DFT results

RaMoF₆ in R3̄m by HSE → highest spin moment of any atom 1.744 μB
FeB in Cmcm, spins 120° spiral by GGA-PBEsol → highest spin moment of any atom 1.069 μB, energy relative to the FM-initialized state 68.45 meV per Fe atom, DOS within ~0.4 eV of EF 0.972 states/eV per atom; vs lab value: FeB (Pnma): ordered moment 1.1 μB (for Fe, 4 K, magnetisation)
V₉O₁₇ in P1̄, +1.5% biaxial strain in the (001) plane, other dimensions held by HSE (remark: doubtful: the cells may differ in a second way, such as a distortion that only some of them made, so their differences needn't come from the stated change) → highest spin moment of any atom 1.444 μB
β-O, +2% biaxial strain in the (0001) plane by r2SCAN+D3(BJ)+SOC → highest spin moment of any atom 0.831 μB, largest magnitude of the atomic orbital moment μL 0.000 μB
MnHgI₂ in C2/m by HSE → highest spin moment of any atom 4.500 μB
CsRb₂MnO₄ in I4̄2m by SCAN → highest spin moment of any atom 1.630 μB
CuAlF₅ in Immm by HSE → highest spin moment of any atom 0.868 μB
V2Ti2O7 in Fd-3m by N12 → highest spin moment of any atom 1.863 μB
Ba2WCuO6 in I4/mmm, +2% biaxial strain in the (001) plane, other dimensions held by r²SCAN → highest spin moment of any atom 0.690 μB, total energy per atom referenced to zero strain 10.97 meV atom⁻¹, mean in-plane normal stress in the tension-positive convention 6.528 GPa
Mo₃Fe in Pm3̄n, on the lattice of V3Fe by HSE → highest spin moment of any atom 2.590 μB, Poisson's ratio (Voigt–Reuss–Hill average) 0.344, isotropic aggregate VP 8.062 km s⁻¹, polycrystalline transverse sound velocity 3.926 km s⁻¹, ΘD (elastic) 573.4 K
Cd₂CrAl₃O₈ in R3̄m, +3.38% shear strain between [11-20] and [0001] by GGA-PBEsol → highest spin moment of any atom 2.412 μB, total energy per atom referenced to zero strain 2.158 meV atom⁻¹, tangential stress 1.909 GPa
Mo₂VSe₂Te₄ in P3m1, +1% biaxial strain in the (0001) plane by rev-vdW-DF2 → highest spin moment of any atom 0.899 μB, total energy per atom referenced to zero strain 2.184 meV atom⁻¹, mean in-plane normal stress in the tension-positive convention 1.427 GPa
BaFeSeO₆ in P312, on the lattice of BaFeTeO6 by mBEEF → highest spin moment of any atom 1.765 μB
NiSeO₃ in Pnma, -4.5% biaxial strain in the (001) plane, other dimensions held by r²SCAN (remark: not the ground state) → highest spin moment of any atom 1.683 μB, total energy per atom referenced to zero strain 39.67 meV atom⁻¹, mean in-plane normal stress in the tension-positive convention -14.44 GPa; vs lab value: unstrained NiSeO3 (perovskite, Pnma): ordered moment 2.11 μB (for Ni, 2.3 K, neutron powder diffraction)
Eu₂SnSeTe₂ in Imm2 by GGA-PBEsol → highest spin moment of any atom 6.618 μB, ΔE vs. Immm order 3.436 meV atom⁻¹
BaIrPtO₆ in P312 by r²SCAN → highest spin moment of any atom 1.364 μB
Ba₂LaCoO₆ in Fm3̄m, +2% biaxial strain in the (001) plane by HSE → highest spin moment of any atom 2.012 μB
VSe in P6₃/mmc, +2.4% biaxial strain in the (10-10) plane by HSE (remark: not the ground state) → highest spin moment of any atom 2.740 μB
Y2NiO4 in I4/mmm, on the lattice of La2NiO4 by r2SCAN+rVV10 → highest spin moment of any atom 1.561 μB
AgMnInTe3 in Cm, spins up-up-down by PBEsol+U → highest spin moment of any atom 4.486 μB, relative total energy (ferromagnetic start = 0) -8.119 meV per Mn atom
Na₂HgMnCl₆ in R3, spins alternating (0001) planes by GGA-PBEsol → highest spin moment of any atom 4.326 μB, energy difference ΔE with respect to the ferromagnetically initialised state -23.48 meV per Mn atom
monoclinic FeNbO₄ in P2/c, -1% biaxial strain in the (001) plane by HSE → highest spin moment of any atom 4.235 μB
Np₂S₅ in P4₂/nmc by r²SCAN (remark: doubtful: the k-mesh, or the interpolation on it, may be too coarse) → highest spin moment of any atom 3.256 μB
Sb6CrP2O16 in C2 by PBE+U → highest spin moment of any atom 2.890 μB
GeTiSe₃ in R3̄ by rev-vdW-DF2 (remark: doubtful) → highest spin moment of any atom 0.000 μB
Cs2FeBrF6 in I4/mmm, +2.4% uniaxial strain along [110], other dimensions held by LDA+U → highest spin moment of any atom 4.155 μB, total energy per atom referenced to zero strain 2.063 meV atom⁻¹, uniaxial stress σ (positive in tension) 1.415 GPa
Cs₂CrClBr₅ in I4mm, spins ferromagnetic by HSE → highest spin moment of any atom 2.339 μB
Hf₂TiVO₈ in Pmmn by HSE → highest spin moment of any atom 0.979 μB
Ni₄P₂O₉ in Pnma by GGA-PBEsol → highest spin moment of any atom 1.550 μB
C4H12CuN2O4 in P21/c, at 2 GPa by r2SCAN+D3(BJ) → highest spin moment of any atom 0.647 μB
CuFeBr₂I₂ in P1 by DFT-LDA → highest spin moment of any atom 3.423 μB
ordered EuS₀.₅Te₀.₅ in P4/mmm by HSE → highest spin moment of any atom 6.709 μB